DFT results

At the PW91 level, W2N (space group P-31m) shows a computed Eg of 0.00 eV.
At the WC level, WTi3CN3 (space group P3m1) shows a computed Eg of 0.00 eV.
In experiments on Cu2ZnSnSe4 (I-4), the band gap is 1.0 eV (kesterite, approximate value). According to PBE, kesterite-type Cu2ZnSnSe4 has a computed Eg of 0.00 eV.
At the HSE06 level, Ge2SbScTe5 (space group P3m1) (+1% uniaxial strain along [1-100]) shows a computed Eg of 0.60 eV.
In experiments on SiO2 (quartz, P3121), the band gap is 9.0 eV (approximate). According to HSE06, seifertite (SiO2) (space group Pbcn) has a computed Eg of 7.84 eV.
At the PBE0 level, ordered CuAl0.5Ga0.5S2 (space group I-4) (-3% biaxial strain in the (001) plane) shows a computed Eg of 3.21 eV.
In experiments on Ga0.75Al0.25As (alloy, F-43m), the band gap is 1.81 eV (film, 300 K, direct, reflectivity). According to PBE, ordered Ga0.75Al0.25As (space group P3m1) has a computed Eg of 0.41 eV.
According to HSE06@PBE, GeSi2N4 (space group Cc) has a computed Eg of 4.72 eV.
At the PBE level, W2Ta (space group P-3m1) shows a computed Eg of 0.00 eV.
In experiments on In (I4/mmm), the band gap is 0 eV (a metal, no gap). According to r2SCAN, In (space group I-43m) has a computed Eg of 0.00 eV.
When unstrained K2SiF6 (Fm-3m) is measured, the optical gap is 9.6 eV (powder, 7.3 K, exciton peak in synchrotron VUV luminescence excitation spectrum). At the HSEsol level, cubic K2SiF6 (space group Fm-3m) (+3% uniaxial strain along [111]) shows a computed Eg of 9.66 eV.
At the PBE0+D3(BJ) level, Sc2MgHfO6 (space group R-3) (at 3 GPa) shows a computed Eg of 6.97 eV.
According to AM05, TiTaMo4 (space group Amm2) (+0.8% uniaxial strain along [001]) has a computed Eg of 0.00 eV.
Experiment gives unstrained Al2O3 (θ, C2/m) a band gap of 7.4 eV. At the SCAN level, θ-Al2O3 (space group C2/m) (+0.8% biaxial strain in the (001) plane) shows a computed Eg of 5.29 eV.
At the PBE level, CdZn4SSe4 (space group Imm2) shows a computed Eg of 1.09 eV.
Measurements on BP (F-43m) find a band gap of 2.1 eV (zincblende, 300 K). At the B3LYP level, cubic BP shows a computed Eg of 2.77 eV.